First-principles data

| Compound | Symmetry | System | experimental value | Method | Result |
|---|---|---|---|---|---|
| orthorhombic Cu2SrO3 | Cmmm | -1% biaxial strain in the (001) plane | Cu2SrO3 (Cmmm): a = 3.93 Å (290 K, powder X-ray diffraction, on the paper's own axes) | PBE | cell length a 3.941 Å; unit-cell parameter b 11.46 Å; lattice parameter c 3.581 Å; ρ_calc 5.392 g/cm3; avg. NN distance rNN 2.020 Å; minimum first-shell distance around Cu 1.893 Å |
| TiS2 | - | 2D slab | - | LDA | cell length a 3.322 Å; avg. NN distance rNN 2.385 Å; thickness t measured between outermost atomic centres 2.836 Å |
| HfSnS4 | Cmmm | - | - | PBEsol | cell length a 8.457 Å; unit-cell parameter b 8.591 Å; lattice parameter c 3.724 Å; ρ_calc 5.223 g/cm3; avg. NN distance rNN 2.501 Å |
| CuAu-ordered Ga0.5In0.5Sb | - | at 1.5 GPa | - | r2SCAN | cell length a 4.435 Å; lattice parameter c 6.309 Å; ρ_calc 5.728 g/cm3; avg. NN distance rNN 2.691 Å; mean distance between the antimony site and the 4 closest atoms 2.723 Å |
| NdNi4B | P6/mmm | - | a = 5.054 Å (298 K) | PBE | cell length a 5.049 Å; lattice parameter c 6.978 Å |
| hexagonal Co3FeNb2 | P63/mmc | - | - | PBE | cell length a 4.817 Å; lattice parameter c 7.694 Å |
| 6R-CaGe2 | - | - | a = 3.949, c = 30.72 Å (C12) | PBE | cell length a 4.053 Å; lattice parameter c 30.40 Å; ρ_calc 4.269 g/cm3; avg. NN distance rNN 2.729 Å; minimum nearest-neighbour distance for Ca 3.032 Å |
| tetragonal Ni7Pd2Fe2Mn | P4mm | +1% biaxial strain in the (001) plane | - | PBEsol | cell length a 3.634 Å; lattice parameter c 10.52 Å; ρ_calc 9.446 g/cm3; avg. NN distance rNN 2.491 Å; minimum first-shell distance around Fe 2.436 Å; longest center-to-vertex distance in the Fe coordination polyhedron 2.573 Å |
| orthorhombic Li2SiO3 | Cmc21 | - | a = 9.394, b = 5.404, c = 4.649 Å (298 K, diffraction, on the paper's own axes), density 2.52 g/cm³ | PBE | cell length a 9.447 Å; unit-cell parameter b 5.433 Å; lattice parameter c 4.731 Å; ρ_calc 2.461 g/cm3; avg. NN distance rNN 1.736 Å |
| AgCu2Sn | Pmm2 | - | - | PBEsol | cell length a 4.420 Å; unit-cell parameter b 5.596 Å; lattice parameter c 4.978 Å; ρ_calc 9.541 g/cm3; avg. NN distance rNN 2.721 Å |
| rhombohedral LiHTa2O6 | R3 | at 5 GPa | - | PBE | cell length a 4.853 Å; lattice parameter c 14.12 Å; ρ_calc 8.056 g/cm3; avg. NN distance rNN 1.751 Å; minimum first-shell distance around H 1.538 Å; longest center-to-vertex distance in the H coordination polyhedron 1.538 Å |
| Ir2Co3Ni | C2/m | - | - | PBEsol | cell length a 10.98 Å; unit-cell parameter b 2.591 Å; lattice parameter c 5.103 Å; ρ_calc 14.54 g/cm3; avg. NN distance rNN 2.502 Å; ∠(a, c) of the conventional cell 102.6 deg |
| monoclinic Al4GaInN6 | Cm | -0.8% biaxial strain in the (100) plane | - | PBEsol | cell length a 11.77 Å; unit-cell parameter b 3.160 Å; lattice parameter c 7.503 Å; ρ_calc 4.631 g/cm3; avg. NN distance rNN 1.909 Å; minimum first-shell distance around In 2.090 Å |
| KAgIn2Se4 | I-4 | - | - | PBE | cell length a 6.813 Å; lattice parameter c 11.09 Å; ρ_calc 4.467 g/cm3; avg. NN distance rNN 2.708 Å; minimum first-shell distance around K 3.145 Å; longest center-to-vertex distance in the K coordination polyhedron 3.145 Å |
| CoNiB | Ima2 | - | - | PBEsol | cell length a 4.159 Å; unit-cell parameter b 4.917 Å; lattice parameter c 4.922 Å; ρ_calc 8.477 g/cm3; avg. NN distance rNN 2.092 Å |
| MgSnSi2O7 | C2 | - | - | PBE | cell length a 6.552 Å; unit-cell parameter b 8.482 Å; lattice parameter c 4.731 Å; ρ_calc 4.043 g/cm3; avg. NN distance rNN 1.717 Å; ∠(a, c) of the conventional cell 103.5 deg |
| orthorhombic Sn3Ni3Ti2Hf | Imm2 | -0.8% uniaxial strain along [001] | - | PBE | cell length a 4.257 Å; unit-cell parameter b 12.76 Å; lattice parameter c 5.965 Å; ρ_calc 8.262 g/cm3; avg. NN distance rNN 2.567 Å; minimum first-shell distance around Ni 2.550 Å |
| orthorhombic ordered Ge0.5Si0.5O2 | C2221 | -1% biaxial strain in the (010) plane | - | PBEsol | cell length a 6.994 Å; unit-cell parameter b 7.089 Å; lattice parameter c 6.937 Å; ρ_calc 3.180 g/cm3; avg. NN distance rNN 1.648 Å; minimum first-shell distance around Si 1.628 Å |
| tetragonal Cu2LiCsCl6 | I-4m2 | at 1.5 GPa | - | r2SCAN | cell length a 6.754 Å; lattice parameter c 9.879 Å; ρ_calc 3.535 g/cm3; avg. NN distance rNN 2.484 Å |
| Pb2Ir2O7 pyrochlore | - | +2% biaxial strain in the (111) plane | - | PBEsol | cell length a 10.37 Å; ρ_calc 10.87 g/cm3; avg. NN distance rNN 2.061 Å; minimum first-shell distance around Pb 2.230 Å; longest center-to-vertex distance in the Pb coordination polyhedron 2.249 Å; strain component in the direction normal to (111) -1.147 % |
| trigonal NbTiC | P3m1 | -1.5% biaxial strain in the (0001) plane | - | PBE | cell length a 3.041 Å; lattice parameter c 4.978 Å; ρ_calc 6.365 g/cm3; avg. NN distance rNN 2.138 Å; minimum first-shell distance around C 2.119 Å; longest center-to-vertex distance in the C coordination polyhedron 2.177 Å |
| RuCoNi | P3m1 | - | - | PBE | cell length a 2.593 Å; lattice parameter c 6.215 Å; ρ_calc 10.03 g/cm3; avg. NN distance rNN 2.523 Å |
| tetragonal ZnCuTi2Si4 | P-4m2 | +2.4% biaxial strain in the (110) plane | - | PBEsol | cell length a 3.593 Å; lattice parameter c 8.750 Å; ρ_calc 4.956 g/cm3; avg. NN distance rNN 2.521 Å; minimum first-shell distance around Cu 2.499 Å; longest center-to-vertex distance in the Cu coordination polyhedron 2.582 Å |
| monoclinic MnCoBaF7 | C2 | - | - | PBE+U | cell length a 10.87 Å; unit-cell parameter b 9.971 Å; lattice parameter c 5.814 Å; ∠(a, c) of the conventional cell 117.7 deg |
| Ag | - | - | a = 4.09 Å (fcc, 300 K, derived from recommended density), density 10.5 g/cm³ (cubic close-packed) | PBEsol | cell length a 4.051 Å; ρ_calc 10.78 g/cm3; avg. NN distance rNN 2.864 Å; minimum nearest-neighbour distance for Ag 2.864 Å |
| monoclinic NiPt7 | P2/m | +2% biaxial strain in the (001) plane | - | PBEsol | cell length a 4.833 Å; unit-cell parameter b 2.799 Å; lattice parameter c 8.914 Å; ρ_calc 19.95 g/cm3; avg. NN distance rNN 2.683 Å; minimum first-shell distance around Ni 2.641 Å |
| trigonal Al2B4N5P | P3m1 | - | - | PBE+D3(BJ) | cell length a 2.566 Å; lattice parameter c 21.70 Å; ρ_calc 2.660 g/cm3; avg. NN distance rNN 1.678 Å |
| hexagonal MoTiTe4 | P-6m2 | +1.5% biaxial strain in the (0001) plane | - | rev-vdW-DF2 | cell length a 3.691 Å; lattice parameter c 13.66 Å; ρ_calc 6.738 g/cm3; avg. NN distance rNN 2.773 Å; minimum first-shell distance around Mo 2.766 Å; longest center-to-vertex distance in the Mo coordination polyhedron 2.766 Å |
| ZrNb2N3 | Immm | +1.2% biaxial strain in the (100) plane | - | PBE | cell length a 3.119 Å; unit-cell parameter b 4.524 Å; lattice parameter c 9.718 Å; ρ_calc 7.729 g/cm3; avg. NN distance rNN 2.218 Å; minimum first-shell distance around N 2.205 Å |
| trigonal SnSi2Ge3 | P3m1 | -2.4% biaxial strain in the (11-20) plane | - | PBE | cell length a 4.030 Å; lattice parameter c 19.83 Å; ρ_calc 4.587 g/cm3; avg. NN distance rNN 2.436 Å; minimum first-shell distance around Sn 2.568 Å; longest center-to-vertex distance in the Sn coordination polyhedron 2.631 Å |
| Ge6SiC5 | Cm | - | - | r2SCAN | cell length a 11.82 Å; unit-cell parameter b 3.103 Å; lattice parameter c 9.603 Å; ρ_calc 5.433 g/cm3; avg. NN distance rNN 1.907 Å; ∠(a, c) of the conventional cell 114.6 deg |
| Sc2YN3 | I4/mmm | +1.6% biaxial strain in the (001) plane | - | PBEsol | cell length a 3.326 Å; lattice parameter c 13.69 Å; ρ_calc 4.843 g/cm3; avg. NN distance rNN 2.213 Å; minimum first-shell distance around Y 2.352 Å; longest center-to-vertex distance in the Y coordination polyhedron 2.360 Å |